YInN2 in P4/mmm, at 3 GPa by LDA => bulk modulus 191 GPa
intermetallic NbAl5 in P6322, no. 182 by PBE => bulk modulus 105 GPa
In6N5P in Cm, no. 8 by PET-OMat-S (machine-learned potential) => bulk modulus 103 GPa
ordered Mg0.5Zn0.5O in Pmc21, no. 26, on the lattice of CdZnO2 by WC => bulk modulus 72 GPa
zinc-blende GaN by PET-OMat-S (machine-learned potential) => bulk modulus 165 GPa; vs experiment: GaN (wurtzite, P63mc): bulk modulus 195 GPa
NbMoN2 in Cm by PET-MAD-S 1.6 (machine-learned potential) => bulk modulus 288 GPa
indium gallium arsenide In2GaAs3 in Imm2, no. 44, on the lattice of In2GaSb3 by PBEsol => bulk modulus 17 GPa
intermetallic AgAu4Pd in P-6m2, no. 187 by PET-OMat-S (machine-learned potential) => bulk modulus 127 GPa
scandium vanadium nitride Sc3V3N8 in P-6, no. 174 by PET-OMat-S (machine-learned potential) => bulk modulus 125 GPa
copper telluride CuTe in Fm-3m, no. 225 by r2SCAN+D3(BJ) => bulk modulus 85 GPa
Ta2Nb2Si3Ge in Pm by PET-OMAD-S (machine-learned potential) => bulk modulus 172 GPa
In4Ga3AlN8 in P-4 by GFN1-xTB (tight binding) => bulk modulus 87 GPa
ScH2F in P4/mmm, on the lattice of InH2F by PW91 => bulk modulus 46 GPa
zirconium nitride Zr8N5 in P-4m2, no. 115 by PET-OMat-S (machine-learned potential) => bulk modulus 164 GPa
manganese tin titanium oxide Mn2SnTiO6 in R3, no. 146 by SevenNet-l3i5 (machine-learned potential) => bulk modulus 155 GPa
Mg3S2Te in P3m1, no. 156 by r²SCAN => bulk modulus 49 GPa
titanium chromium aluminum nitride Ti4CrAlN2 in P-6m2, no. 187 by MACE-MPA-0 (machine-learned potential) => bulk modulus 154 GPa
lead zinc telluride PbZnTe2 in P63mc, no. 186 by rVV10 => bulk modulus 32 GPa
palladium bismuth telluride Pd3Bi2Te2 in R-3m, no. 166 by SevenNet-l3i5 (machine-learned potential) => bulk modulus 74 GPa
SnGeSb4Te8 in R-3m by rVV10 => bulk modulus 36 GPa
cubic TiAl3 by PBE => bulk modulus 106 GPa; vs experiment: TiAl3 (I4/mmm): bulk modulus 97 GPa (ultrasonic pulse echo)
ordered Sn0.5Ge0.5C3 in P-42m, no. 111 by PBEsol => bulk modulus 227 GPa
ruthenium oxide RuO2 in P42/mnm, no. 136 by LDA => bulk modulus 311 GPa; vs experiment: bulk modulus 270 GPa (rutile, K' assumed 4)
intermetallic Co2ReGa in Fm-3m, no. 225 by PBEsol => bulk modulus 242 GPa